Computed values

cubic La2Rh3Bi2 in #199 / r2SCAN+rVV10 / calculated E_gap: 0.00 eV
orthorhombic Cd2OS in #33 / DFT-HSE06 / calculated E_gap: 1.63 eV
monoclinic Ca2CoTaO6 in #11 / DFT-r2SCAN / calculated E_gap: 0.98 eV
petzite Ag3AuTe2 / DFT-HSE06 / calculated E_gap: 0.52 eV [lab value: band gap 0.58 eV (cubic petzite, powder, 300 K, UV-Vis-NIR diffuse reflectance)]
wollastonite-type calcium metagermanate / DFT-HSE06 / calculated E_gap: 5.43 eV
monoclinic Ba8Gd4Cu12O27 in #12 / r2SCAN+U / calculated E_gap: 0.00 eV
monoclinic SrCa3O4 in #12 / DFT-HSE06 / calculated E_gap: 5.13 eV
orthorhombic Rb2PbO3 in #62 / DFT-HSE06 / calculated E_gap: 2.74 eV
cubic BaSr3O4 in #221 / PBE0 / calculated E_gap: 4.65 eV
tetragonal BaAgTeF in #129 / DFT-HSE06 / calculated E_gap: 2.52 eV
orthorhombic Cd2ZnSe2S in #36 / r2SCAN+rVV10 / calculated E_gap: 1.47 eV
cubic zirconium oxysulfide / r2SCAN+rVV10 / calculated E_gap: 2.82 eV
Al2CS in P-3m1 / DFT-HSE06 / calculated E_gap: 3.35 eV
tetragonal Ag2MgSiTe4 in #82 / DFT-r2SCAN / calculated E_gap: 1.31 eV
rhombohedral AgMgF3 in #167 / DFT-HSE06 / calculated E_gap: 4.29 eV
orthorhombic TaNbO5 in #62 / DFT-HSE06 / calculated E_gap: 3.98 eV
monoclinic CeTi2O6 in #15 / DFT-HSE06 / calculated E_gap: 3.24 eV [lab value: CeTi2O6 (C2/m): band gap 2.7 eV]
BiTe in P-3m1 / r2SCAN+D4 / calculated E_gap: 0.00 eV
SbO(AsO4) in P212121 / HSEsol / calculated E_gap: 4.15 eV
orthorhombic La(CN2)F in #63 / DFT-HSE06 / calculated E_gap: 3.97 eV
Ba4P2O in Cmce / DFT-HSE06 / calculated E_gap: 1.59 eV
alpha-magnesium nitride / evGW0 / calculated E_gap: 3.44 eV [lab value: band gap 2.8 eV]
phenacite-type germanium nitride / DD-RSH-CAM with spin-orbit coupling / calculated E_gap: 4.42 eV
orthorhombic Pm2SiO4Se in #57 / DFT-r2SCAN (remark: 4f levels left out) / calculated E_gap: 3.12 eV
LaAgOSe in P4/nmm / DFT-HSE06 / calculated E_gap: 2.18 eV
Th2Cu7Al3 in P2/m / DFT-r2SCAN / calculated E_gap: 0.00 eV
rhombohedral Zn3InGaO6 in #160 / DFT-HSE06 / calculated E_gap: 2.80 eV [lab value: Zn3InGaO6 (amorphous): optical gap 2.95 eV (298 K, nominal target composition, film Zn content differs, Tauc plot)]
tetragonal Ba3Sn2O7 in #139 / G0W0 with spin-orbit coupling / calculated E_gap: 3.97 eV
tetragonal NdBiO2Cl2 in #99 / DFT-HSE06 (remark: 4f levels left out) / calculated E_gap: 3.64 eV
monoclinic Ba3Ge2P4 in #14 / DD-r2SCANH with spin-orbit coupling / calculated E_gap: 1.56 eV
Na3LaO3 in R-3 / DFT-HSE06 / calculated E_gap: 4.26 eV
tetragonal Ag2CdSnTe4 in #82 / DFT-HSE06 / calculated E_gap: 0.75 eV